Computed values

We ran vdW-DF-C09 on orthorhombic Sc<sub>3</sub>YGaN<sub>5</sub> in #63 (remark: doubtful: it includes the strain energy of another functional's geometry) and found that its energy of mixing from Sc3Ga2N5 and Sc3Y2N5 in the I4/mmm structure is 54.25 meV/atom.
We ran r2SCAN meta-GGA on HfZrN2 in Pm and found that its density of states within about 0.4 eV of the Fermi level is 0.300 states/eV per atom.
When Mn substituting for Cu (site 1 of 2) in kesterite Cu2ZnSnSe4 in I-4 (under +2.4% of biaxial strain in the (001) plane, 1 in 8) is calculated with DFT-LDA (remark: doubtful: the moment doesn't fit the electron count, so bands are partly filled on this k-mesh), the net spin moment of the cell is 4.469 μB and the largest spin moment on one atom is 4.311 μB.
When trigonal Cd<sub>6</sub>Se<sub>5</sub>S in #157 is calculated with DFT (PBEsol), the formation energy is -0.58 eV/atom.
When In2Al2As2SbP in Pm is calculated with PET-MAD-S 1.6+D3(BJ) (machine-learned potential), the shear modulus (Hill average) is 30.47 GPa, the Young's modulus (Hill average) is 78.34 GPa, the highest zone-centre vibration of the computed cell is 391.1 cm⁻¹, the energy of mixing from InAlAsSb and InAlAsP in the Pmn21 structure is 20.29 meV/atom, the Poisson's ratio (Hill average) is 0.285 and the Vickers hardness (empirical estimate) is 4.601 GPa.
When rock-salt ScSb in Fm-3m is calculated with DFT (PBE), the lattice constant a is 5.891 Å. Measurements on it find a = 5.834 Å (295 K, powder X-ray diffraction).
We ran MACE-MPA-0 (machine-learned potential) on the V<sub>Mo</sub>[0] defect (site 2 of 2) in δ3-MoN (32-site supercell, μ_N at the N-rich limit) and found that its formation energy is 0.20 eV.
When a (11-20)-oriented surface of trigonal Ge<sub>4</sub>Si<sub>3</sub>C in #156 (film 3.7 angstroms in thickness) is calculated with r2SCAN meta-GGA, the mean distance to the nearest neighbour is 2.148 Å, the distance between the film's outermost nuclei is 2.710 Å and the shortest distance between two atoms is 1.808 Å.
We ran DFT (PBE) on trigonal Cs<sub>3</sub>RbWSeO<sub>6</sub> in #143 (remark: doubtful: it includes the strain energy of another functional's geometry) and found that its energy of mixing from Cs4WSeO6 and Rb4WSeO6 in the P3 structure is 2.939 meV/atom.
When a freestanding sheet of monoclinic CaMg<sub>2</sub>I<sub>6</sub> in #12 (1 ML) is calculated with MACE-MPA-0+D3(BJ) (machine-learned potential), the cleavage energy is 0.19 J/m2.
When a (10-10)-oriented surface of WZ InP (film 3.6 angstroms in thickness) is calculated with r2SCAN meta-GGA, the surface energy is 0.51 J/m2. As measured, InP (F-43m) has a surface energy of 0.86 J/m² (single crystal, (110) face, indentation bend fracture).
We ran SevenNet-0+D3(BJ) (machine-learned potential) on a (110)-oriented surface of orthorhombic Cs<sub>2</sub>TiCl<sub>4</sub>Br<sub>2</sub> in #44 (film 6.0 angstroms in thickness) and found that its surface energy is 0.13 J/m2.
We ran PBE+D3(BJ) on a sheet of TiSSe in P63mc (1 layer) and found that its mean distance to the nearest neighbour is 2.456 Å, its height between the outermost atoms is 2.996 Å and its lattice constant a is 3.426 Å.
When a neutral Sc interstitial in ScAlCO in P63mc (32-atom cell, from the pure elements) is calculated with MACE-MPA-0 (machine-learned potential), the formation energy is 3.49 eV.
We ran rev-vdW-DF2 on a freestanding sheet of trigonal Ge<sub>2</sub>Bi<sub>2</sub>Se<sub>5</sub> in #164 (layer count 2) and found that its ionization energy is 5.47 eV.
We ran HSE06 hybrid DFT on a freestanding sheet of rhombohedral GeSb<sub>2</sub>Se<sub>4</sub> in #160 (1 ML) (remark: doubtful) and found that its ionization energy is 4.99 eV.
We ran DFT (PBEsol) on orthorhombic In<sub>4</sub>GaAs<sub>5</sub> in #44 and found that its formation energy is -0.21 eV/atom.
When a (11-20)-cut slab of BeZrB (thickness ≈ 8 Å, indices referred to the ordered cell) is calculated with r2SCAN meta-GGA, the density of states within about 0.2 eV of the Fermi level is 0.445 states/eV per atom.
When the V<sub>W</sub>[0] defect (site 2 of 4) in trigonal W<sub>4</sub>Se<sub>7</sub>Te in #156 (36-atom host supercell) is calculated with PBE+D3(BJ), the mean outward shift of the defect site's first shell of neighbours is -0.013 Å and the largest shift of a host atom is 0.049 Å.
We ran DFT-LDA on a substitutional vanadium impurity at the Hf site in tetragonal Ba<sub>3</sub>ZrHf<sub>2</sub>O<sub>9</sub> in #123 (1 of 4 replaced) (remark: doubtful) and found that its net spin moment of the cell is 1.001 μB.
We ran DFT (PBEsol) on a (110)-oriented surface of GaSb-I (film 13.0 angstroms in thickness) and found that its surface energy is 0.57 J/m2.
We ran DFT-LDA on a (11-20)-oriented surface of rhombohedral Ga<sub>2</sub>NAs in #160 (film 3.6 angstroms in thickness) (remark: doubtful: it includes the strain energy of another functional's geometry) and found that its surface energy is 0.36 J/m2.
When triclinic Li<sub>4</sub>V<sub>2</sub>MoWO<sub>8</sub> in #2 is calculated with DFT (PBEsol), the formation energy is -2.11 eV/atom.
When a freestanding sheet of GaSe is calculated with r2SCAN meta-GGA, the theoretical band gap is 2.47 eV.